First-principles data

Task: estimate the DFT (PBEsol) result for Ba2AgGa2O6 (C2/m).
Answer: reflectance at 589 nm 14.09 %, refractive index at a wavelength of 589 nm 2.193, optical extinction coefficient at a wavelength of 589 nm 0.121, refractive index at a wavelength of 193 nm 1.939 and optical extinction coefficient at a wavelength of 193 nm 0.860

In experiments on unstrained P (Cmce), the volume is 19.03 Å³/atom (293 K, diffraction).
Q: What does PET-OMAD-S+D3(BJ) (machine-learned potential) give for elemental phosphorus (R-3m) (+2.4% uniaxial strain parallel to [0001])?
A: The volume per atom is 19.6 Å^3/atom.

Q: What does HISS give for Ag2S3 (R-3m) (under 7.5 GPa pressure)?
A: The theoretical bandgap is 0.00 eV.

Q: What does vdW-DF-cx give for Sc5Ir6Al (Immm)?
A: The density of electronic states g(E) within roughly 0.4 eV on either side of the Fermi level is 0.276 states/eV per atom.

Task: estimate the HSE06+D3(BJ) result for Ga3Se2S (P3m1).
Answer: theoretical smallest direct gap 1.932 eV and orientationally averaged effective hole mass (harmonic average) 0.329 m_0

Q: What does PET-OMAD-S (machine-learned potential) give for Nb6C5N (P-31m) ((0001) plane strained biaxially by -1.5%, remaining dimensions unchanged)?
A: The strain energy per atom is 10.83 meV/atom and the mean in-plane normal stress in the tension-positive convention is -11.06 GPa.

Q: What does hybrid DFT (HSE06) give for CdHg3S4 (R3m)?
A: The theoretical bandgap is 0.71 eV.

Task: estimate the rev-vdW-DF2 result for MgV2O2F8 (C2/m).
Answer: volume per atom 14.2 Å^3/atom